Calculated properties

Crystal & Space group & Case & Functional & Remark & Result & measured \\
\hline
Pd5FeCr6 & Immm, No. 71 & - & PET-OMat-S (machine-learned potential) & - & Voigt–Reuss–Hill shear modulus 75.44 GPa; VRH Young's modulus 194.3 GPa; Hill-averaged Poisson ratio 0.287; polycrystalline P-wave velocity 5.341 km/s; shear sound speed (polycrystalline) 2.917 km/s; Debye temperature ΘD from the average sound velocity 401.4 K & - \\
CdO & Fm-3m, No. 225 & - & optPBE-vdW & - & electronic DOS in a window of about ±0.2 eV centered on the Fermi energy 0.274 states/eV per atom; mean Fermi speed 2.106 10⁵ m/s; Voigt–Reuss–Hill shear modulus 46.10 GPa; VRH Young's modulus 123.3 GPa; elastic constant C11 187.7 GPa; elastic constant C12 95.76 GPa & - \\
SnSiO4 & F-43m, No. 216 & - & SevenNet-l3i5 (machine-learned potential) & - & lowest optical phonon frequency at Γ (imaginary shown as negative) -116.2 cm⁻¹ & - \\
β-MnO2 & - & - & r²SCAN & - & maximum atom-resolved spin moment 2.376 μ_B & ordered moment 2.34 μB (for Mn) \\
ZnAu4Hf & F-43m, No. 216 & - & LDA & doubtful: it includes the strain energy of another functional's geometry & ΔHf -0.03 eV atom⁻¹ & - \\
AlTaHf & P6_3/mmc, No. 194 & using the TiTaAl cell parameters & rVV10 & - & electronic DOS in a window of about ±0.2 eV centered on the Fermi energy 0.370 states/eV per atom & - \\
C14H10Br2 & P2_1/c, No. 14 & at 0.5 GPa & rVV10 & - & atomic volume 10.7 Å³/atom & C14H10Br2 (P21/c) at ambient pressure: volume 11.83 Å³/atom (293 K, diffraction) \\
Fe3Nb2 & I4/mmm, No. 139 & - & r²SCAN & - & electronic DOS in a window of about ±0.2 eV centered on the Fermi energy 0.733 states/eV per atom; degree of spin polarisation around EF 33.99 %; maximum atom-resolved spin moment 2.416 μ_B & - \\